Ta3CS3 in P21/m was studied in r²SCAN, where its volume per atom equals 16.2 Å3/atom. Tl2CeBiS4 in P2/m was studied in r2SCAN+rVV10, where its volume per atom equals 27.4 Å3/atom. Hf₂FeGa₃ in P6₃/mmc was studied in r²SCAN, where its volume per atom equals 16.0 Å3/atom. Within r²SCAN, Sr2Ni5Ga4 in Fmmm is found to have a volume per atom of 17.1 Å3/atom. C₁₄H₁₄N₄O₂ in P1̄ was studied in r2SCAN+rVV10, where its volume per atom equals 8.9 Å3/atom. MnIn₂SbSe₆ in C2/c was studied in r2SCAN+rVV10, where its volume per atom equals 26.6 Å3/atom. CaPb(BO₃)₂ in R3̄ was studied in r²SCAN, where its volume per atom equals 11.7 Å3/atom. Within r²SCAN, TbPS in Pnma is found to have a volume per atom of 20.1 Å3/atom. Rb2Cu(SO4)2·6H2O in P21/c was studied in r²SCAN, where its volume per atom equals 11.0 Å3/atom. Experimentally, it has a volume of 11.08 Å³/atom (298 K, diffraction). Within r²SCAN, SrCaMg₂In₂ in P3̄m1 is found to have a volume per atom of 29.1 Å3/atom. Within r²SCAN, ScVN₂ in R3̄m is found to have a volume per atom of 10.0 Å3/atom. Within r²SCAN, Rh₅SnSi in P4/mmm is found to have a volume per atom of 14.9 Å3/atom.